crystal & symmetry & theory & remark & calculated band gap Eg [eV] & observed \\
\hline
MgCuIn2 & Cmcm & r2SCAN+rVV10 & - & 0.0 & - \\
monoclinic calcium metavanadate & C2/m & r²SCAN & - & 3.0 & - \\
trigonal AgAl8 & P-3m1 & r²SCAN & - & 0.0 & - \\
orthorhombic K2ZnS2 & Ibam & HSE06 & - & 3.7 & band gap = 3.9 eV (powder, diffuse reflectance) \\
orthorhombic BaTb2Se4 & Pnma & HSE06 & 4f levels left out & 2.1 & - \\
monoclinic Mg2ZnTe3 & Cc & HSEsol & - & 2.9 & - \\
La2PdAl4Ge2 & I4/mmm & r²SCAN & - & 0.0 & - \\
tetragonal NdRhGe3 & I4mm & r²SCAN & 4f levels left out & 0.0 & - \\
trigonal SnSb2Te3 & P3m1 & HSE06 & - & 0.0 & - \\
pyrite-type CdS2 & - & HSE06 & - & 2.2 & - \\
ScAlCO & R-3m & PBE0 & - & 1.9 & - \\
monoclinic Rb2GeSe3 & C2/m & r2SCAN+rVV10 & - & 1.8 & - \\
rhombohedral Rb2Ba(CO3)2 & R-3m & HSE06 & - & 5.3 & - \\
monoclinic ordered Ga0.25Al0.75N & Pm & HSE06 & - & 4.9 & Ga0.25Al0.75N (alloy, wurtzite, P63mc): band gap = 5.25 eV (film, 300 K, deep-UV photoluminescence) \\
tetragonal BaCa3SiN4 & I41/a & HSE06 & - & 2.4 & - \\
tetragonal MgGa2SiN4 & I-42m & r²SCAN & - & 3.3 & - \\